First-principles data

Within DFT-PBE, NaFeAs [P4/nmm] (-2% uniaxial strain along [001]) (remark: doubtful) is found to have a volume of 17.5 Å³/atom. When NaF (Fm-3m) is measured, the shear modulus is 30.7 GPa, the Young's modulus is 79.01 GPa (single crystal), the C11 is 97 GPa (cubic, single crystal, 298 K), the C12 is 23.8 GPa and the C44 is 28.2 GPa (298 K, ultrasonic pulse superposition). Within DFT (LDA), villiaumite (NaF) is found to have a shear modulus (Hill average) of 37.06 GPa, a Young's modulus (Hill average) of 92.57 GPa, an elastic constant C11 of 134.8 GPa, an elastic constant C12 of 24.77 GPa and an elastic constant C44 of 28.32 GPa. Lu₅Co₂In₄ [Pbam] was studied in DFT-PBE, where its lattice constant a equals 7.813 Å, its lattice constant b equals 17.72 Å and its lattice constant c equals 3.514 Å. Within DFT-PBE, LiNbSO [Pmm2] (remark: without LO-TO splitting) is found to have a highest zone-center phonon frequency of 446 cm-1. W₃Ta₃PtAg [Pmmm] (-1.5% biaxial strain in the (001) plane) was studied in EAM (force field) (remark: doubtful: it relaxed to a cell whose proportions differ from the given one's by over 8%), where its volume equals 16.8 Å³/atom. As measured, unstrained Ag3AsS3 (R3c) has an optical gap of 2.01 eV (with the transitions taken as indirect, at an unstated temperature, from a Tauc plot). xanthoconite Ag₃AsS₃ (-2% uniaxial strain along [001]) was studied in DFT (LDA), where its calculated band gap equals 1.16 eV. ScGa₂N₃ [P3m1] was studied in DFT (r2SCAN), where its calculated band gap equals 2.57 eV. Within vdW-DF-cx, NbMo2VS8 [P-6m2] is found to have a volume of 17.7 Å³/atom. PtPd₅Si₃ [Amm2] was studied in DFT-PBE, where its volume equals 14.5 Å³/atom. NiSi₂ [Fm3̄m] (+1% biaxial strain in the (111) plane) was studied in PW91, where its calculated band gap equals 0.00 eV. Within DFT (r2SCAN), GeBi2S2Te2 [I-4m2] (at 8 GPa) is found to have a lattice constant a of 5.675 Å, a lattice constant c of 11.49 Å, a density of 7.269 g/cm³, a mean distance to the nearest neighbour of 2.789 Å, a shortest distance from S to its first shell of neighbours of 2.810 Å and a longest distance from S to its first shell of neighbours of 2.838 Å. gamma-AlH₃ (-1% uniaxial strain along [100]) was studied in DFT-PBEsol, where its energy relative to the unstrained cell equals 0.255 meV/atom and its uniaxial stress, positive in tension equals -0.719 GPa. W₂S₃Se [P3m1] (+1% uniaxial strain along [11-20]) was studied in DFT (LDA), where its calculated smallest direct gap equals 1.440 eV. In the lab, Os (P63/mmc) shows a density of 22.59 g/cm³ (hcp) and a = 2.74 Å (hexagonal). Within DFT (r2SCAN), hcp Os is found to have a density of 22.49 g/cm³, a mean distance to the nearest neighbour of 2.678 Å, a lattice constant a of 2.740 Å, a lattice constant c of 4.322 Å and a mean distance from the Os site to its 12 nearest neighbours of 2.709 Å. Within PBE+D3(BJ), Sn₅CdO₆ [Pmm2] (+1% biaxial strain in the (001) plane, other dimensions held) is found to have an energy relative to the unstrained cell of 1.135 meV/atom and a mean in-plane stress, positive in tension of 1.284 GPa. Within DFT (r2SCAN), BaSrTiSnO₆ [Pmmm] (at 2.5 GPa) (remark: doubtful) is found to have a mean electron effective mass of 3.34 m_e. Ni8Ge5Si3 [Pm] was studied in DFT-PBE, where its volume equals 13.2 Å³/atom. Within RPBE+U, LiGdSe₂ [R3̄m] is found to have a net magnetic moment of 1.75 μB/atom. Y₄Sb₂Te₃ [P4̄3m] was studied in PET-OMat-S (machine-learned potential), where its formation energy equals -0.77 eV/atom. When Th2SbN2 (I4/mmm) is measured, the volume is 22.25 Å³/atom (diffraction). Th₂SbN₂ [I4/mmm] was studied in r2SCAN+SOC, where its volume equals 22.7 Å³/atom. Measurements on PtFe3 (Pm-3m) find a volume of 12.97 Å³/atom (diffraction). L12 PtFe₃ [Pm3̄m] was studied in DFT-PBEsol, where its volume equals 12.4 Å³/atom. CuAl₃ [C2/m] was studied in DFT-PBE, where its mean distance from the Cu site to its 12 nearest neighbours equals 2.762 Å. Within rVV10, Ge₂TeSe [Pmc2₁] (+2.4% biaxial strain in the (001) plane) is found to have a longest distance from Ge to its first shell of neighbours of 2.842 Å and a strain normal to the (001) plane of -1.675 %. Within GW (G0W0 from PBE), AlBN2 [P3m1] (at 8 GPa) is found to have a calculated band gap of 5.50 eV.